Simulation summary

compound, symmetry, system, theory, remark, calculated band gap [eV], experiment
NaAlSe₂, I4/mcm, start: r²SCAN, GW (G0W0 from r2SCAN), -, 4.0, -
SrMnSb2, P4/nmm, -, r²SCAN, -, 0.0, -
HoCrO₃, Pnma, -, r²SCAN, 4f levels left out, 2.5, "band gap = 3.29 eV (powder, UV-Vis diffuse reflectance)"
Ag₂HgSiSe₄, I4̄2m, -, HSE, -, 0.9, -
Ca₃BiN, P6₃/mmc, -, HSE, -, 1.2, -
chalcopyrite CuBSe₂, -, -, DD-RSH-CAM with spin-orbit coupling, -, 2.6, -
In₂S₃, R3̄c, -, HSE, -, 1.4, "In2S3 (beta, tetragonal, I41/amd): band gap = 2.0 eV (single crystal, optical absorption)"
Sr₃Nb₂O₈, R3̄m, -, an optimally tuned hybrid with spin-orbit coupling, -, 6.8, -
rock-salt BaO, Fm-3m, -, HSE, -, 3.3, band gap = 3.95 eV
AsPO₅, P2₁2₁2₁, -, r²SCAN, -, 3.3, -
K₆Ti₂O₇, P2₁/c, -, GW (G0W0 from r2SCAN), -, 6.0, -
ordered In₀.₅Al₀.₅S, P3m1, -, HSE, -, 1.4, -